Computed values

Task: estimate the r2SCAN result for Pt5Zn [C2/m].
Answer: mean atomic volume 15.0 Å3/atom

Task: estimate the WC result for half-Heusler MgPtSb [F-43m].
Answer: mean atomic volume 21.0 Å3/atom

Q: What does optB88-vdW give for Pd2Ga3 [P-3m1]?
A: The mean atomic volume is 17.2 Å3/atom.

Task: estimate the r2SCAN result for TaNiAl [Imma].
Answer: mean atomic volume 13.8 Å3/atom

Task: estimate the r2SCAN result for Cs2Cu2Cl2IBr [Amm2].
Answer: mean atomic volume 32.0 Å3/atom

Q: What does rVV10 give for SrH2Se2 [C2/m]?
A: The mean atomic volume is 24.6 Å3/atom.

Task: estimate the LDA result for Li3As (trilithium arsenide) [Pm-3n].
Answer: mean atomic volume 13.9 Å3/atom
In the lab, Li3As (P63/mmc) shows a volume of 16.27 Å³/atom (diffraction).

Task: estimate the optB88-vdW result for TaZr3C2N2 [Cmmm].
Answer: mean atomic volume 12.1 Å3/atom

Q: What does PET-MAD-S 1.6 (machine-learned potential) give for ordered SnSb0.5As2.5 [Fmm2]?
A: The mean atomic volume is 24.1 Å3/atom.

Task: estimate the PET-MAD-S 1.6 (machine-learned potential) result for Nb2Ni3RhAl6 [I4mm].
Answer: mean atomic volume 13.7 Å3/atom

Q: What does TM give for β-tellurium(VI) oxide (under biaxial strain of -1% in the (0001) plane)?
A: The mean atomic volume is 11.3 Å3/atom.
Experimentally, unstrained TeO3 (R-3c) has a volume of 11.35 Å³/atom (diffraction).

Q: What does OFR2 give for Ca2Rh2Zn [Immm]?
A: The mean atomic volume is 19.8 Å3/atom.

Q: What does MACE-MPA-0 (machine-learned potential) give for Nb5Ag [Cmmm] (-3% uniaxial strain along [100])?
A: The mean atomic volume is 17.9 Å3/atom.

Task: estimate the r2SCAN+SOC result for AlSe (aluminium monoselenide) [Fm-3m].
Answer: mean atomic volume 20.2 Å3/atom

Task: estimate the rVV10 result for Sr2CdI6 [P-31m].
Answer: mean atomic volume 42.4 Å3/atom

Q: What does r2SCAN give for Pd2NiSn [Fm-3m]?
A: The mean atomic volume is 15.0 Å3/atom.